Calculated properties

According to GFN1-xTB (tight binding), CaTi$_2$O$_4$ (Cmcm) (+0.8% [010] uniaxial strain) has a near-Fermi-level density of states (DOS, window half-width ≈ 0.4 eV) of 0.738 states/eV per atom, a strain energy per atom of 0.664 meV per atom and a uniaxial stress (+ tensile, − compressive) of 2.701 GPa.

According to PBEsol, ordered CuS$_{0.5}$Se$_{0.5}$ (P3m1) has a unit-cell edge length a of 3.835 Å, a c-axis length of 16.82 Å, a density of 5.538 g/cm^3, a mean distance to the closest neighbouring atom of 2.271 Å, a minimum distance from Se to its nearest neighbors of 2.260 Å and a maximum distance from Se to its first-shell neighbors of 2.391 Å.

At the PBEsol level, HgCd$_5$Se$_2$Te$_4$ (P3m1) shows a cell volume per atom of 32.4 Å^3/atom.

According to PBE, alpha-MnS (lattice fixed to that of MgS) has a mean distance to the closest neighbouring atom of 2.611 Å and an average Mn-site bond length (6 nearest neighbors) of 2.611 Å.

According to SevenNet-0 (machine-learned potential), ordered CoGe$_{0.25}$Si$_{0.75}$ (R3) (4 GPa) has a lowest q = 0 optical phonon frequency ν$_{opt}$ (minus sign if imaginary) of 155.2 1/cm.

At the SevenNet-l3i5 (machine-learned potential) level, Sr$_2$ZrNbO$_6$ (P4/mmm) shows an enthalpy of formation of -2.95 eV atom⁻¹.

According to PBE, CuMnO$_2$ (C2/m) (remark: not the ground state) has a cell volume per atom of 11.9 Å^3/atom. When CuMnO2 (C2/m) is measured, the volume is 11.38 Å³/atom (diffraction).

At the PBE+U level, Eu$_5$BGe$_3$ (P6$_3$/mcm) shows a calculated k-mesh bandgap (can be wider than the actual bandgap, values under 0.1 eV given as 0) of 0.00 eV.

According to GW (G0W0 from PBE), α-PbO2-type GeO2 (Pbcn) has a calculated min. direct gap of 3.196 eV. Measurements on GeO2 (rutile, P42/mnm) find a band gap of 4.68 eV.

At the PBEsol level, Ti$_2$ZnSn (Pmmm) (4.5 GPa) shows a lowest q = 0 optical phonon frequency ν$_{opt}$ (minus sign if imaginary) of 122.1 1/cm.

According to optB88-vdW, CsRbSnI$_6$ (F$\bar{4}$3m) (remark: doubtful) has a G$_{VRH}$ of 4.20 GPa, a VRH-averaged elastic modulus E of 11.58 GPa, an elastic modulus C$_{11}$ of 17.26 GPa, an elastic modulus C$_{12}$ of 15.63 GPa, an elastic modulus C$_{44}$ of 10.40 GPa and a Poisson's ratio (Hill) of 0.381.

According to PET-OMat-S (machine-learned potential), WTi$_3$Si$_3$Ge (Pm) ((001) plane strained biaxially by -1.2%) has a strain energy per atom of 3.468 meV per atom and a mean biaxial stress (tension positive) of -2.957 GPa.

At the GFN1-xTB (tight binding) level, GeSi5N8 (I-4) shows a calculated energy gap of 3.72 eV.

According to rev-vdW-DF2, YSc$_2$AlN$_4$ (P1) (ordering with P1 symmetry, 50% of pairs unlike) (remark: doubtful: it includes the strain energy of another functional's geometry) has a total energy minus that of the Cm configuration in which 54% of pairs are unlike of 13.67 meV per atom.

According to PBEsol, PbAl$_2$ZrO$_6$ (R32) has a directionally averaged hole effective mass (harmonic mean) of 1.227 m0.

At the MACE-MPA-0 (machine-learned potential) level, Ti$_2$ZrMoSi$_4$ (Pm) (+2.4% [100] uniaxial strain) shows a strain energy per atom of 6.246 meV per atom and a uniaxial stress (+ tensile, − compressive) of 5.410 GPa.